Simulation summary

compound  space group  case  theory  remark  ω_max(Γ) [1/cm]  experimental value
AgAu3O2  R-3m, rhombohedral  -1.5% (0001) biaxial strain  GGA-PBEsol  without LO-TO splitting  559  -
As4Si3  P31c, trigonal  -3.6% (0001) biaxial strain  PET-MAD-S 1.6+D3(BJ) (machine-learned potential)  without LO-TO splitting  453  -
AsAuLi2  Fm-3m, cubic  -  PW91  without LO-TO splitting  332  -
O6PbSrTi2  P4mm, tetragonal  -  r²SCAN  without LO-TO splitting  788  -
Al3Pd12Zn  P4/mmm, tetragonal  -  PET-OMat-S (machine-learned potential)  without LO-TO splitting  230  -
ScGa2B3N6  Cm  -  PET-MAD-S 1.6 (machine-learned potential)  without LO-TO splitting  1067  -
rock-salt NaCl  Fm-3m  +2% uniaxial strain along [001]  PET-MAD-S 1.6 (machine-learned potential)  without LO-TO splitting  179  NaCl (Fm-3m): highest zone-centre phonon = 164 cm⁻¹ (film, far-infrared transmission)
AuGaSSe  I212121, orthorhombic  -  SevenNet-0 (machine-learned potential)  doubtful: it relaxed to a cell whose proportions differ from the given one's by over 8%; without LO-TO splitting  283  -
HfSiTe (hafnium silicon telluride)  -  two-dimensional structure, +1% in-plane biaxial strain  SevenNet-0 (machine-learned potential)  without LO-TO splitting  278  -
C2O6Sn  C222, orthorhombic  -  GGA-PBE  without LO-TO splitting  1127  -
ordered CdS0.4Se0.2Te0.4  R3m, rhombohedral  -2.25% [0001] uniaxial strain  r²SCAN  without LO-TO splitting  287  -
ZrAsBr  -  sheet  GGA-PBE  without LO-TO splitting  254  -
zinc-blende AlAs  F-43m  -1% biaxial strain in the (001) plane  GGA-PBE  without LO-TO splitting  352  unstrained AlAs (zinc blende, F-43m): highest zone-centre phonon = 363 cm⁻¹ (Raman)
marcasite-type ruthenium diarsenide  -  +1.5% uniaxial deformation along [010], cell otherwise fixed  GGA-PBE  without LO-TO splitting  284  -
CNbSiSn  P3m1, trigonal  -  PET-MAD-S 1.6 (machine-learned potential)  without LO-TO splitting  876  -
tetragonal barium titanium oxide  P4mm, tetragonal  -1% (001) biaxial strain  rigid-ion Morse (force field)  doubtful; without LO-TO splitting  655  unstrained BaTiO3 (P4mm): highest zone-centre phonon = 515 cm⁻¹ (single crystal, Raman)
IrO6Sr2Ti  I4/m, tetragonal  -  MACE-MPA-0 (machine-learned potential)  without LO-TO splitting  695  -
CaS2  I4/mmm  -  MACE-MPA-0 (machine-learned potential)  without LO-TO splitting  488  -
O4Pb3Zn  I4mm, tetragonal  -  MACE-MPA-0+D3(BJ) (machine-learned potential)  without LO-TO splitting  502  -
HfSSe  P3m1, trigonal  -  PET-OMAD-S+D3(BJ) (machine-learned potential)  without LO-TO splitting  309  -
ordered Cd0.8Hg0.2S0.4Te0.6  Cm, monoclinic  -  MACE-MPA-0 (machine-learned potential)  without LO-TO splitting  253  -
half-Heusler BiCoHf  F-43m, cubic  -  GGA-PBEsol  without LO-TO splitting  222  -
AlBN2  P3m1, trigonal  -2% (0001) biaxial strain  GGA-PBEsol  without LO-TO splitting  1156  -
LiAlS2 (lithium aluminum disulfide)  P3m1, trigonal  -  GGA-PBEsol  without LO-TO splitting  563  -